PET-OMAD-S (machine-learned potential) gives Sr₂AuP in Fm3̄m, no. 225 a polycrystalline shear modulus in the Voigt-Reuss-Hill approximation of 29.17 GPa, a Hill-averaged Young's modulus of 73.11 GPa, an elastic stiffness coefficient c11 of 106.9 GPa, an elastic stiffness coefficient c12 of 20.60 GPa, an elastic stiffness coefficient c44 of 22.35 GPa and a polycrystalline Poisson's ratio ν (Hill average) of 0.253.

r²SCAN gives Mg₂RuCd in Imm2, no. 44 a resistivity ρ at 300 K of 19 uOhm cm.

r²SCAN gives Ru3Ni3Ge2Si in P-62m a cell volume per atom of 12 A^3/atom.

GGA-PBEsol predicts that Sr₂Ag₂CoO₂S₂ in I4/mmm, no. 139 has an electronic DOS in a window of about ±0.2 eV centered on the Fermi energy of 0.432 states/eV per atom, a spin polarization P close to the Fermi level of -82.91 %, a polycrystalline shear modulus in the Voigt-Reuss-Hill approximation of 36.77 GPa, a Hill-averaged Young's modulus of 96.17 GPa, an elastic stiffness coefficient c11 of 152.2 GPa and an elastic stiffness coefficient c12 of 92.78 GPa.

GGA-PBEsol predicts that Cu₂SiS₃ in Cmc2₁, no. 36 has a computed minimum direct band gap of 1.445 eV. When Cu2SiS3 (Cc) is measured, the band gap is 2.56 eV (powder).

revTPSS gives GeBi₂Te₄ in R3̄m, no. 166 a computed minimum direct band gap of 0.702 eV. Experimentally, GeBi2Te4 (R-3m) has a band gap of 0.2 eV.

rVV10 gives VPtS₃Te in P3m1, no. 156 an elastic stiffness coefficient c13 of 19.28 GPa, an elastic stiffness coefficient c33 of 40.52 GPa, an elastic stiffness coefficient c44 of 10.41 GPa, a largest on-site spin moment of 1.177 μ_B and a polycrystalline Poisson's ratio ν (Hill average) of 0.301.

r²SCAN gives YNiAuZn in R3m (+2.25% biaxial strain in the (0001) plane) a lowest q = 0 optical phonon frequency ν_opt (minus sign if imaginary) of 85.75 1/cm.

HSE gives Ti2GeN in P63/mmc a bulk modulus K of 191 GPa.

GGA-PBEsol predicts that TiW₂ in Fd3̄m, no. 227 has a resistivity ρ at 300 K of 12 uOhm cm.

GGA-PBEsol predicts that CdN₆ in C2, no. 5 (-2.4% uniaxial strain along [100]) has a computed VBM–CBM gap of 2.5 eV.

HSE predicts that BaCu3Si in R3m has a lowest q = 0 optical phonon frequency ν_opt (minus sign if imaginary) of 35.74 1/cm.